Computed values

r2SCAN predicts that Ag6SbF12 (No. 148) (remark: the magnetic order is undecided) has a largest atom-resolved magnetic moment of 0.11 μ_B, a saturation magnetization of 0.04 T and a modulus of the electron spin polarization P(EF) of 92 %.
r2SCAN predicts that Cu4MnSe4 (I-42m) has a largest atom-resolved magnetic moment of 3.75 μ_B, a saturation magnetization of 0.21 T, a modulus of the electron spin polarization P(EF) of 52 % and an E(lowest non-FM order) − E(FM) of 23 meV per magnetic atom.
r2SCAN gives Co3Mn4 (No. 148) a largest atom-resolved magnetic moment of 3.44 μ_B, a saturation magnetization of 1.83 T, a modulus of the electron spin polarization P(EF) of 85 % and an E(lowest non-FM order) − E(FM) of -116 meV per magnetic atom.
r2SCAN gives CoFe14Si (No. 65) a largest atom-resolved magnetic moment of 2.80 μ_B, a saturation magnetization of 2.40 T, a modulus of the electron spin polarization P(EF) of 42 % and an E(lowest non-FM order) − E(FM) of 98 meV per magnetic atom.
r2SCAN predicts that TiFeLi2O4 (No. 8) has a largest atom-resolved magnetic moment of 3.43 μ_B, a saturation magnetization of 0.00 T and an E(lowest non-FM order) − E(FM) of -122 meV per magnetic atom.
r2SCAN predicts that CrAlSbO6 (No. 102) has a largest atom-resolved magnetic moment of 1.72 μ_B, a saturation magnetization of 0.00 T and an E(lowest non-FM order) − E(FM) of -3 meV per magnetic atom.
r2SCAN gives L12 MnNi3 (Pm-3m) a largest atom-resolved magnetic moment of 3.54 μ_B, a saturation magnetization of 1.45 T, a modulus of the electron spin polarization P(EF) of 30 % and an E(lowest non-FM order) − E(FM) of 92 meV per magnetic atom. As measured, it has an ordered moment of 3.2 μB (for Mn, ordered alloy) and a saturation magnetisation of 1.13 T (aged for maximum atomic ordering, approximate value).
r2SCAN predicts that RhNi4 (No. 139) has a largest atom-resolved magnetic moment of 0.87 μ_B, a saturation magnetization of 0.81 T, a modulus of the electron spin polarization P(EF) of 70 % and an E(lowest non-FM order) − E(FM) of 35 meV per magnetic atom.
r2SCAN predicts that Bi6Zn2Ru8O27 (C2) has a largest atom-resolved magnetic moment of 0.99 μ_B, a saturation magnetization of 0.00 T and a modulus of the electron spin polarization P(EF) of 55 %.
r2SCAN+U gives CaVTeO6 (P-31c) a largest atom-resolved magnetic moment of 0.81 μ_B, a saturation magnetization of 0.00 T and an E(lowest non-FM order) − E(FM) of -4 meV per magnetic atom.
r2SCAN+rVV10 predicts that RuNd2LiO6 (No. 14) (remark: 4f moments left out) has a largest atom-resolved magnetic moment of 1.55 μ_B, a saturation magnetization of 0.00 T and an E(lowest non-FM order) − E(FM) of -18 meV per magnetic atom.
r2SCAN predicts that FeMo2B2 (No. 127) has a largest atom-resolved magnetic moment of 2.55 μ_B, a saturation magnetization of 0.00 T, a modulus of the electron spin polarization P(EF) of 0.00 % and an E(lowest non-FM order) − E(FM) of -88 meV per magnetic atom.
r2SCAN+U gives Ti7Fe9O24 (No. 1) (remark: the magnetic order is undecided) a largest atom-resolved magnetic moment of 3.93 μ_B, a saturation magnetization of 0.77 T and an E(lowest non-FM order) − E(FM) of -32 meV per magnetic atom.
r2SCAN gives ZnFe9Ge2 (No. 139) a largest atom-resolved magnetic moment of 2.71 μ_B, a saturation magnetization of 1.84 T, a modulus of the electron spin polarization P(EF) of 26 % and an E(lowest non-FM order) − E(FM) of 72 meV per magnetic atom.
r2SCAN predicts that γ-TiAl (P4/mmm) (remark: the magnetic order is undecided) has a largest atom-resolved magnetic moment of 0.36 μ_B, a saturation magnetization of 0.00 T, a modulus of the electron spin polarization P(EF) of 0.00 % and an E(lowest non-FM order) − E(FM) of -1 meV per magnetic atom.
r2SCAN gives FeB (No. 63) a largest atom-resolved magnetic moment of 1.99 μ_B, a saturation magnetization of 1.39 T, a modulus of the electron spin polarization P(EF) of 47.7 % and an E(lowest non-FM order) − E(FM) of 40 meV per magnetic atom. In the lab, FeB (FeB type, Pnma) shows a saturation moment per atom of 0.56 μB (bulk magnetic measurements). In the lab, FeB (Pnma) shows an ordered moment of 1.1 μB (for Fe, 4 K, magnetisation).
r2SCAN gives wurtzite-stannite MnCu2SiSe4 a largest atom-resolved magnetic moment of 4.27 μ_B, a saturation magnetization of 0.00 T and an E(lowest non-FM order) − E(FM) of -6 meV per magnetic atom.
HSE06 predicts that CsCoF6 (R-3m) has a largest atom-resolved magnetic moment of 1.66 μ_B, a saturation magnetization of 0.00 T and an E(lowest non-FM order) − E(FM) of 0.0 meV per magnetic atom.
r2SCAN gives orthorhombic SnTi3 a largest atom-resolved magnetic moment of 0.91 μ_B, a saturation magnetization of 0.00 T, a modulus of the electron spin polarization P(EF) of 0.00 % and an E(lowest non-FM order) − E(FM) of -33 meV per magnetic atom.
r2SCAN gives Bi3IrO7 (Cmcm) (remark: the magnetic order is undecided) a largest atom-resolved magnetic moment of 0.29 μ_B, a saturation magnetization of 0.06 T, a modulus of the electron spin polarization P(EF) of 14 % and an E(lowest non-FM order) − E(FM) of -1 meV per magnetic atom.
HSE06 predicts that Cr2CdSeS3 (No. 44) has a largest atom-resolved magnetic moment of 2.90 μ_B and a saturation magnetization of 0.49 T.
r2SCAN predicts that Co4CeB4 (No. 137) has a largest atom-resolved magnetic moment of 0.83 μ_B, a saturation magnetization of 0.00 T, a modulus of the electron spin polarization P(EF) of 0.00 % and an E(lowest non-FM order) − E(FM) of -12 meV per magnetic atom.
r2SCAN predicts that Ca3Fe2O7 (Cmc21) (remark: the magnetic order is undecided) has a largest atom-resolved magnetic moment of 3.13 μ_B, a saturation magnetization of 0.00 T, a modulus of the electron spin polarization P(EF) of 0.00 % and an E(lowest non-FM order) − E(FM) of -1 meV per magnetic atom.
HSE06 predicts that RhNiLu2O6 (No. 14) has a largest atom-resolved magnetic moment of 1.66 μ_B, a saturation magnetization of 0.107 T and an E(lowest non-FM order) − E(FM) of 3 meV per magnetic atom.
r2SCAN gives AlGa2Fe6 (No. 12) a largest atom-resolved magnetic moment of 2.73 μ_B, a saturation magnetization of 1.58 T, a modulus of the electron spin polarization P(EF) of 10 % and an E(lowest non-FM order) − E(FM) of 66 meV per magnetic atom.
r2SCAN predicts that In2Ti6O (No. 12) has a largest atom-resolved magnetic moment of 0.51 μ_B, a saturation magnetization of 0.00 T, a modulus of the electron spin polarization P(EF) of 0.00 % and an E(lowest non-FM order) − E(FM) of -19 meV per magnetic atom.
r2SCAN gives VCo2Pd (R-3m) a largest atom-resolved magnetic moment of 1.68 μ_B, a saturation magnetization of 0.26 T and a modulus of the electron spin polarization P(EF) of 57 %.
r2SCAN gives SnV6Si (No. 200) (remark: the magnetic order is undecided) a largest atom-resolved magnetic moment of 0.17 μ_B, a saturation magnetization of 0.15 T, a modulus of the electron spin polarization P(EF) of 46 % and an E(lowest non-FM order) − E(FM) of 4 meV per magnetic atom.
r2SCAN+U gives V4LiO5F7 (No. 1) (remark: the magnetic order is undecided) a largest atom-resolved magnetic moment of 0.81 μ_B, a saturation magnetization of 0.24 T and an E(lowest non-FM order) − E(FM) of 1 meV per magnetic atom.
r2SCAN gives Tc2FeGa3 (P4/mmm) a largest atom-resolved magnetic moment of 2.75 μ_B, a saturation magnetization of 0.00 T, a modulus of the electron spin polarization P(EF) of 0.00 % and an E(lowest non-FM order) − E(FM) of -23 meV per magnetic atom.
r2SCAN gives Al2Mn5B2 (No. 64) a largest atom-resolved magnetic moment of 2.66 μ_B, a saturation magnetization of 0.00 T, a modulus of the electron spin polarization P(EF) of 0.00 % and an E(lowest non-FM order) − E(FM) of -55 meV per magnetic atom.
r2SCAN+U gives ZnFeO(PO4) (Cc) a largest atom-resolved magnetic moment of 3.92 μ_B, a saturation magnetization of 0.00 T and an E(lowest non-FM order) − E(FM) of -112 meV per magnetic atom.